HfSi5N8 (F-43m) by SevenNet-0+D3(BJ) (machine-learned potential) (remark: without LO-TO splitting) -> highest phonon wavenumber at q = 0 (without LO–TO splitting) 1144 cm^-1
Ge5MoRh4 (P4/mmm) by PET-OMat-S (machine-learned potential) (remark: without LO-TO splitting) -> highest phonon wavenumber at q = 0 (without LO–TO splitting) 202 cm^-1
Cs2SiF6 (cesium silicofluoride) (Fm-3m) by DFT-PBEsol (remark: without LO-TO splitting) -> highest phonon wavenumber at q = 0 (without LO–TO splitting) 710 cm^-1 [observed: highest zone-centre phonon = 723 cm⁻¹ (powder, infrared absorption in Nujol mull)]
Sc4Au3Cu (P4/mmm) by MACE-MPA-0 (machine-learned potential) (remark: without LO-TO splitting) -> highest phonon wavenumber at q = 0 (without LO–TO splitting) 197 cm^-1
C10H12Br2CuN4O2 (P-1), at 1 GPa by PET-OMat-S+D3(BJ) (machine-learned potential) (remark: without LO-TO splitting) -> highest phonon wavenumber at q = 0 (without LO–TO splitting) 3157 cm^-1
NpF3 (neptunium(III) fluoride) (P6_3/mmc) by SevenNet-0 (machine-learned potential) (remark: without LO-TO splitting) -> highest phonon wavenumber at q = 0 (without LO–TO splitting) 380 cm^-1
ordered CaCd0.5Zn0.5OS (P3m1) by rVV10 (remark: without LO-TO splitting) -> highest phonon wavenumber at q = 0 (without LO–TO splitting) 566 cm^-1
NbCo2Ir (Fm-3m) by PET-OMat-S (machine-learned potential) (remark: without LO-TO splitting) -> highest phonon wavenumber at q = 0 (without LO–TO splitting) 146 cm^-1
InSeF (C2/m) by SevenNet-0+D3(BJ) (machine-learned potential) (remark: without LO-TO splitting) -> highest phonon wavenumber at q = 0 (without LO–TO splitting) 361 cm^-1
Mg2Cd3SSe4 (Imm2) by DFT (r2SCAN) (remark: without LO-TO splitting) -> highest phonon wavenumber at q = 0 (without LO–TO splitting) 308 cm^-1
Hf3Se2Te4 (P-3m1) by HSE06+D3(BJ) (remark: without LO-TO splitting) -> highest phonon wavenumber at q = 0 (without LO–TO splitting) 224 cm^-1
Ni4Cu3 (I4/mmm) by DFT (r2SCAN) (remark: doubtful; without LO-TO splitting) -> highest phonon wavenumber at q = 0 (without LO–TO splitting) 269 cm^-1